{"formula": "Cs2RbNiO3", "sg": "Amm2, No. 38", "xc": "r²SCAN", "calculated Eg^dir [eV]": 0.83}
{"formula": "KBi2O3Cl", "sg": "P6mm, No. 183", "xc": "HSE", "calculated Eg^dir [eV]": 4.83}
{"formula": "LiMg2AlTe4", "sg": "Pmn21, No. 31", "xc": "HSEsol", "calculated Eg^dir [eV]": 3.40, "calculated SOC-corrected band gap [eV]": 2.91, "D_calc [g/cm^3]": 3.93, "formation energy ΔEcp relative to the most competing phases [meV atom⁻¹]": 3}
{"formula": "Cs2RbYF6", "sg": "P-1, No. 2", "xc": "HSE", "calculated Eg^dir [eV]": 8.02}
{"formula": "Cs2(BF4)Cl", "sg": "I4/mcm, No. 140", "xc": "GGA-PBEsol", "calculated Eg^dir [eV]": 4.46}
{"formula": "HfTiO4", "sg": "P2/c", "xc": "GGA-PBE", "calculated Eg^dir [eV]": 3.16}
{"formula": "half-Heusler LuPdSb", "sg": "F-43m", "xc": "HSE", "calculated Eg^dir [eV]": 1.17, "calculated SOC-corrected band gap [eV]": 0.30}
{"formula": "Sr5Cu2F12", "sg": "P4/mmm", "xc": "HSE", "calculated Eg^dir [eV]": 3.58}
{"formula": "Cs6Fe2O5", "sg": "Cm, No. 8", "xc": "r²SCAN+rVV10", "calculated Eg^dir [eV]": 2.07}
{"formula": "Ca3Y4Te9", "sg": "R-3m, No. 166", "xc": "HSE", "calculated Eg^dir [eV]": 2.47}
{"formula": "thallium gallium diselenide (TlGaSe2)", "sg": "I4/mcm, No. 140", "xc": "HSEsol", "calculated Eg^dir [eV]": 0.79, "D_calc [g/cm^3]": 7.06, "observed": "density = 6.72 g/cm³ (TlSe type, high-pressure form II, directly measured density)"}
{"formula": "Li3BeMnN4", "sg": "I-4, No. 82", "xc": "GGA-PBE", "calculated Eg^dir [eV]": 1.00}
{"formula": "Tl3Fe2Cl9", "sg": "P-3m1, No. 164", "xc": "r²SCAN+U+rVV10", "calculated Eg^dir [eV]": 2.15}
{"formula": "palmierite-type Ba3Nb2O8", "sg": "R-3m, No. 166", "xc": "HSE", "calculated Eg^dir [eV]": 6.23, "D_calc [g/cm^3]": 5.30, "formation energy ΔEcp relative to the most competing phases [meV atom⁻¹]": 8}
{"formula": "NaZn2InTe4", "sg": "I-42m, No. 121", "xc": "r²SCAN", "calculated Eg^dir [eV]": 1.45}
{"formula": "CaF2", "sg": "Fm-3m", "xc": "HSE", "calculated Eg^dir [eV]": 9.80, "observed": "smallest direct gap = 12.1 eV (far-UV reflectance)"}